DFT results

[HSE06] lapieite (CuNiSbS3): unit cell dimension a = 5.053 Å, cell parameter along the b axis = 7.431 Å, unit cell dimension c = 12.50 Å, calculated density = 4.814 g/cm3, average nearest-neighbor distance ⟨dNN⟩ = 2.278 Å, smallest interatomic separation = 2.220 Å; vs experimental value: a = 4.9, b = 7.422, c = 12.508 Å (X-ray diffraction, on the paper's own axes), density 4.966 g/cm³ (lapieite, calculated from X-ray cell)
[PET-OMAD-S (machine-learned potential)] ordered CdS0.125Se0.125Te0.75 (#160), point defect Cd_i×, 48-atom host supercell, chemical potentials taken from the elemental phases: E_f = 1.51 eV
[HSE06] HfZr2C3, (10-10) surface slab, ~11 Å thick ({211} of the parent cubic lattice), outermost C replaced by B: N(E) within ~0.2 eV of EF = 0.150 states/eV per atom
[r2SCAN+rVV10] tau-MnAl (P4/mmm), Fe substituting for Al, 1 in 16: N(E) within ~0.4 eV of EF = 0.533 states/eV per atom, electron spin polarization in an energy window around EF = -40.24 %, maximum local spin moment = 2.909 μ_B